First-principles data

Calculations on a neutral N vacancy defect (site 1 of 4) in Al3GaN4 (space group Pmc21, no. 26) (simulation box of 32 atoms) with DFT (PBE) (remark: doubtful) yield a total spin moment per cell of 0.431 Bohr magnetons and a largest on-site spin moment of 0.058 Bohr magnetons.

With DFT (PBE), we obtain for SnPd2Li (space group Fm-3m, no. 225) a formation energy per atom of -0.64 eV per atom.

Calculations on a neutral Se vacancy (site 1 of 3) in W2SSe3 (space group P-3m1) (36-atom cell) with PBE+D3(BJ) yield an average outward breathing displacement of the defect's nearest neighbours of -0.079 Å and a maximum host-atom displacement Δr_max of 0.089 Å.

In the lab, Ga2IrLi (Fm-3m) shows a volume of 13.53 Å³/atom (diffraction). With DFT (PBEsol), we obtain for Ga2IrLi (space group Fm-3m, no. 225) an atomic volume of 13.7 Å3/atom.

With DFT (r2SCAN), we obtain for Al8Ni4NbTaTi2 (space group Fmm2, no. 42) a density of states N(E) averaged over approximately EF ± 0.4 eV of 0.681 states/eV per atom.

Calculations on a two-dimensional structure of beta-indium monoselenide (space group P63/mmc, no. 194) (1-layer) with PET-MAD-S 1.6+D3(BJ) (machine-learned potential) yield a formation energy per atom of -0.61 eV per atom.

Measurements on WP (Pnma) find a band gap of 0 eV (a metal, no gap). Calculations on WP (space group I41md) with DFT (PBEsol) yield a calculated band gap Eg of 0.00 eV.

With DFT (PBEsol), we obtain for cobalt disilicide (space group R-3m, no. 166) ((111) biaxial strain, ε∥ = -2.25%) an a of 3.672 Å and a length of lattice vector c of 9.392 Å.